DFT results

## Hf2NbCN2 (space group #156)
PET-OMAD-S (machine-learned potential) results
remark: without LO-TO splitting
highest optical phonon frequency at Γ: 647 cm⁻¹

## antifluorite dimagnesium silicide, (001) in-plane biaxial strain of -2.25%, no out-of-plane cell relaxation
SevenNet-l3i5 (machine-learned potential) results
remark: without LO-TO splitting
highest optical phonon frequency at Γ: 223 cm⁻¹
measured: unstrained Mg2Si (Fm-3m): highest zone-centre phonon = 267 cm⁻¹ (at 300 K)